Simulation summary

- Sc₅Bi₄Se, film with its surfaces parallel to the (001) planes, approximately 15 Å thick, indexed in the unit cell of the ordered structure: LDA vacuum work function 4.0 eV
- Mn₃NiSe₆ [R3̄, No. 148]: GGA-PBEsol net magnetic moment μ 0.8 μ_B/atom
- Ga₁₃C₂ [R3̄m, No. 166]: optB88-vdW volume 20 Å^3/atom
- YAlSi [P6̄2m, No. 189]: r2SCAN+SOC volume 19 Å^3/atom; vs measured: YAlSi (Cmcm): volume 19.57 Å³/atom (diffraction)
- Ti4AgAl5 [P4/mmm], (110) surface, 4.0 Å film: vdW-DF3-opt1 (remark: doubtful: it includes the strain energy of another functional's geometry) surface formation energy 1.7 J/m^2
- Ru₁₁Rh₃ [P3m1, No. 156]: HSE average DOS within approximately ±0.4 eV of the Fermi level 0.708 states/eV per atom
- TaNbSn4 [I4/mcm], As substituting for Sn, 1 in 16: GGA-PBEsol average DOS within approximately ±0.4 eV of the Fermi level 0.555 states/eV per atom
- cadmium tin phosphide chalcopyrite: optB88-vdW stiffness matrix element C44 36.37 GPa, Hill-averaged Poisson ratio 0.291, polycrystalline longitudinal sound velocity 4.505 km s⁻¹, speed of sound (shear waves, polycrystal) 2.446 km s⁻¹, Debye temperature derived from elastic moduli 271.9 K; vs measured: Debye temperature 264 K (chalcopyrite)
- Sc₁₂GaAl₃ [P4/mmm, No. 123], neutral vacant Al site (site 2 of 2), 32-site supercell, all Δμ = 0 relative to the elemental phases: optPBE-vdW (remark: doubtful: it includes the strain energy of another functional's geometry) formation energy 3.5 eV
- CaYCu₂Ge₂ [P3̄m1, No. 164], (112̄0)-oriented surface, 8.4 Å thin film: WC (remark: doubtful: it includes the strain energy of another functional's geometry) surface formation energy 1.5 J/m^2
- SrZnSb₂ [I4/mmm, No. 139], (100)-oriented surface, 10.9 Å thin film: r²SCAN vacuum work function 4.0 eV
- Fe6SiGe2 [P-62m]: TASK average DOS within approximately ±0.4 eV of the Fermi level 0.494 states/eV per atom, spin polarisation of the electronic states near the Fermi level -51.16 %, largest single-site spin moment (m_max) 2.660 μ_B
- bismuth [P6₃/mmc, No. 194], (101̄0)-oriented surface, 9.3 Å thin film: PBEsol+D3(BJ) vacuum work function 3.8 eV; vs measured: Bi (R-3m): work function 4.25 eV (photoelectric)
- Pt5TlAs [P4/mmm], neutral Tl vacancy, 28-atom cell: GGA-PBEsol average DOS within approximately ±0.4 eV of the Fermi level 0.505 states/eV per atom
- beta-tellurium monoiodide, 2D form, 1-layer-thick film: r2SCAN+D3(BJ) theoretical direct gap Eg,dir 1.430 eV; vs measured: bulk TeI (α, P-1): optical gap 1.0 eV (powder, diffuse reflectance)
- zinc selenide [R3m, No. 160]: GGA-PBEsol volume 22 Å^3/atom; vs measured: ZnSe (F-43m): volume 22.55 Å³/atom (diffraction)